First-principles data

At the r2SCAN+rVV10 level, Na3CuSeCl2 (space group R-3m, #166) shows a cell volume per atom of 21.0 Å³ per atom.
According to r2SCAN+rVV10, AgCoCl3 (space group C222_1, #20) has a crystallographic density D_x of 3.69 g/cm3 and a cohesive energy per atom of 3.26 eV/atom.
According to DFT-PBEsol, CoCrTe (space group F-43m, #216) has a total magnetic moment per atom of 1.00 μ_B/atom.
According to DFT-HSE06, Fe2O(PO4) (space group C2/c, #15) has a cell volume per atom of 11.2 Å³ per atom. In experiments on it, the volume is 11.10 Å³/atom (diffraction).
According to DFT-PBE, TiMoB4 (space group P6/mmm, #191) (compare: mixture) has a PBE-optimized volume of 8.64 Å³ per atom and a PBE formation energy of -0.695 eV/atom.
According to DFT-PBE, DyAu6In (space group Pmmn, #59) has a formation energy from the elements of -0.41 eV/atom.
According to DFT-r2SCAN, Zr2Mn3P (space group P6_3/mmc, #194) has a total magnetic moment per atom of 0.00 μ_B/atom.
According to DFT-r2SCAN, K3CuC4 (space group R-3m, #166) has a crystallographic density D_x of 2.00 g/cm3, a decomposition energy ΔE_d (compound minus competing phases) of 234 meV atom⁻¹ and a cohesive energy per atom of 4.41 eV/atom.
At the DFT-r2SCAN level, Pt4ZnGa2Ge (space group P1) shows a calculated bandgap energy of 0.00 eV.
At the DFT-r2SCAN level, UAu2Al2 (space group P-3m1, #164) shows a crystallographic density D_x of 10.36 g/cm3, a decomposition energy ΔE_d (compound minus competing phases) of 172 meV atom⁻¹, a cohesive energy per atom of 4.26 eV/atom and a density of states at the Fermi energy of 0.67 per eV per atom.
At the r2SCAN+rVV10 level, Tl3GaTe4 (space group I-42m, #121) shows a modulus of rigidity of 15 GPa and a modulus of elasticity of 37 GPa.
At the a constant relaxation time in r2SCAN with spin-orbit coupling level, RaCu4SnSe4 (space group Amm2, #38) (temperature: 300, doping: 20) shows a CRTA Seebeck coefficient α at an n-type carrier density of 10²⁰ cm⁻³ and 300 K of -131 μV/K and a thermopower at 300 K for hole doping of 10²⁰ cm⁻³ within the constant scattering time approximation of 179 μV/K.